[SevenNet-l3i5 (machine-learned potential)] Al5GaPN5 [Cm]: volume = 12.0 Å^3/atom
[GFN1-xTB (tight binding)] ordered AgBr0.75Cl0.25 [P-43m]: volume = 30.6 Å^3/atom
[PET-OMAD-S (machine-learned potential)] ordered MgH2Mo0.5W0.5O5 [P1]: volume = 11.8 Å^3/atom
[GGA-PBEsol] Cd2K2O3 [P2_1/c]: volume = 18.1 Å^3/atom; vs measured: volume = 18.24 Å³/atom (diffraction)
[r²SCAN] Zn3SO2 [Cmc2_1]: volume = 14.0 Å^3/atom
[PET-OMat-S (machine-learned potential)] Cu4ZrPd3 [Im-3m]: volume = 14.3 Å^3/atom
[PET-OMAD-S (machine-learned potential)] ordered K0.4Na0.6Cl [I4/mmm]: volume = 25.7 Å^3/atom
[SevenNet-0 (machine-learned potential)] NiCoFe [I4mm] (remark: doubtful: it relaxed to a cell whose proportions differ from the given one's by over 8%): volume = 10.9 Å^3/atom
[PET-OMat-S (machine-learned potential)] Al2In3ScN6 [Cm]: volume = 13.9 Å^3/atom
[GGA-PBEsol] MoHf3N2 [C2]: volume = 14.4 Å^3/atom
[r²SCAN] β-NaS: volume = 21.8 Å^3/atom; vs measured: NaS (R-3m): volume = 26.23 Å³/atom (diffraction)
[rev-vdW-DF2] MoSeTe [P3m1]: volume = 22.8 Å^3/atom
[MACE-MPA-0 (machine-learned potential)] CdSnSi2O7 [C2]: volume = 12.4 Å^3/atom
[rev-vdW-DF2] SnGeSSe [Pm]: volume = 24.2 Å^3/atom
[r²SCAN] Pb4SeS3 [Pm-3m]: volume = 27.4 Å^3/atom
[PET-OMat-S (machine-learned potential)] Li2ClI [R-3m]: volume = 22.2 Å^3/atom